| Formula | Space group | Functional | Result | expt. |
|---|---|---|---|---|
| Pd$_{6}$MnTa | P4/mmm | r2SCAN | Mn atomic magnetic moment μ(Mn) 4.28 Bohr magnetons | - |
| K3In3RhO8 | R-3m | r2SCAN | Rh atomic magnetic moment μ(Rh) 0.58 Bohr magnetons | - |
| PuAg$_{2}$Rb$_{3}$Cl$_{9}$ | C2/m | r2SCAN+U | Ag atomic magnetic moment μ(Ag) -0.12 Bohr magnetons; Pu atomic magnetic moment μ(Pu) 4.27 Bohr magnetons | - |
| VCuKBr$_{5}$ | C2/c | r2SCAN+U+rVV10 | Cu atomic magnetic moment μ(Cu) -0.14 Bohr magnetons; V atomic magnetic moment μ(V) 2.01 Bohr magnetons | - |
| Fr3CrF6 | Fm-3m | r2SCAN+U | Cr atomic magnetic moment μ(Cr) 2.42 Bohr magnetons | - |
| Zn$_{17}$MnSc | R3m | r2SCAN | Sc atomic magnetic moment μ(Sc) 0.05 Bohr magnetons; Mn atomic magnetic moment μ(Mn) 4.23 Bohr magnetons | - |
| Co$_{6}$WV | P-6m2 | r2SCAN | V atomic magnetic moment μ(V) -0.99 Bohr magnetons; W atomic magnetic moment μ(W) -0.30 Bohr magnetons | - |
| NpCaCsBr$_{6}$ | P-31c | r2SCAN+U | Np atomic magnetic moment μ(Np) 3.78 Bohr magnetons | - |
| NiFeMo$_{2}$ | P4/mmm | r2SCAN | Mo atomic magnetic moment μ(Mo) -0.25 Bohr magnetons; Fe atomic magnetic moment μ(Fe) 2.38 Bohr magnetons; Ni atomic magnetic moment μ(Ni) -0.33 Bohr magnetons | - |
| Pu$_{2}$UN$_{4}$ | Pbam | r2SCAN | U atomic magnetic moment μ(U) 0.46 Bohr magnetons; Pu atomic magnetic moment μ(Pu) 4.11 Bohr magnetons | - |
| Na2SrUBr8 | P2/m | r2SCAN+U | U atomic magnetic moment μ(U) 1.96 Bohr magnetons | - |
| VRbCs$_{2}$Br$_{6}$ | Fm-3m | r2SCAN+U+rVV10 | V atomic magnetic moment μ(V) 1.83 Bohr magnetons | - |
| PtZnSr$_{2}$O$_{6}$ | R-3 | r2SCAN | Pt atomic magnetic moment μ(Pt) 0.59 Bohr magnetons; O atomic magnetic moment μ(O) 0.19 Bohr magnetons | - |
| ScNi5 | P6/mmm | r2SCAN | Sc atomic magnetic moment μ(Sc) -0.12 Bohr magnetons | - |
| Ac$_{2}$CeNa$_{3}$S$_{6}$ | C2/m | r2SCAN+rVV10 | Ce atomic magnetic moment μ(Ce) 0.99 Bohr magnetons | - |
| diiron silicide | Pnma | r2SCAN | Si atomic magnetic moment μ(Si) -0.08 Bohr magnetons | - |
| ZnRhNiBa | R3m | r2SCAN | Ni atomic magnetic moment μ(Ni) 0.28 Bohr magnetons; Rh atomic magnetic moment μ(Rh) 0.15 Bohr magnetons | - |
| CeRb$_{2}$CsF$_{6}$ | P2$_{1}$/c | r2SCAN+U | Ce atomic magnetic moment μ(Ce) 0.93 Bohr magnetons | - |
| PuNi$_{2}$O$_{6}$ | Pnnm | r2SCAN+U | Ni atomic magnetic moment μ(Ni) 1.42 Bohr magnetons; Pu atomic magnetic moment μ(Pu) 1.41 Bohr magnetons | - |
| PuNiCaS$_{3}$ | Cmcm | r2SCAN | Ni atomic magnetic moment μ(Ni) -0.69 Bohr magnetons; Pu atomic magnetic moment μ(Pu) 4.49 Bohr magnetons | - |
| CsPuP2S7 | P21/c | r2SCAN+rVV10 | Pu atomic magnetic moment μ(Pu) 4.78 Bohr magnetons | - |
| Al$_{5}$Mn$_{2}$Zr | I4/mmm | r2SCAN | Mn atomic magnetic moment μ(Mn) 2.93 Bohr magnetons | - |
| Ti3Mn2RuSi3 | Amm2 | r2SCAN | Ru atomic magnetic moment μ(Ru) 0.24 Bohr magnetons | - |
| Ir$_{4}$NiCa$_{15}$O$_{24}$ | C2 | r2SCAN+U | Ni atomic magnetic moment μ(Ni) -1.66 Bohr magnetons | - |
| Pt$_{2}$MoTa | I4/mmm | r2SCAN | Mo atomic magnetic moment μ(Mo) 0.31 Bohr magnetons; Pt atomic magnetic moment μ(Pt) 0.03 Bohr magnetons | - |
| CaFe4Al8 | I4/mmm | r2SCAN | Ca atomic magnetic moment μ(Ca) -0.05 Bohr magnetons; Fe atomic magnetic moment μ(Fe) 2.12 Bohr magnetons | ordered moment = 0.714 μB (for Fe, 4 K, neutron powder diffraction) |
| Rh$_{2}$AsO$_{6}$ | P4$_{2}$/mnm | r2SCAN | Rh atomic magnetic moment μ(Rh) 0.24 Bohr magnetons | - |
| Ni$_{4}$Co$_{15}$Fe | P4/mmm | r2SCAN | Fe atomic magnetic moment μ(Fe) 2.91 Bohr magnetons | - |
| GaPtNiTi | I-4m2 | r2SCAN | Ti atomic magnetic moment μ(Ti) 0.23 Bohr magnetons; Ni atomic magnetic moment μ(Ni) 0.63 Bohr magnetons; Pt atomic magnetic moment μ(Pt) 0.11 Bohr magnetons; Ga atomic magnetic moment μ(Ga) 0.03 Bohr magnetons | - |
| PaY$_{3}$Li$_{3}$S$_{8}$ | R-3m | r2SCAN | Pa atomic magnetic moment μ(Pa) 0.88 Bohr magnetons | - |
| GaNi$_{5}$Se$_{8}$ | F-43m | r2SCAN | Ga atomic magnetic moment μ(Ga) 0.04 Bohr magnetons | - |
| Cr$_{4}$MnAgS$_{8}$ | F-43m | r2SCAN | Ag atomic magnetic moment μ(Ag) -0.09 Bohr magnetons; Mn atomic magnetic moment μ(Mn) 4.07 Bohr magnetons; Cr atomic magnetic moment μ(Cr) 2.79 Bohr magnetons | - |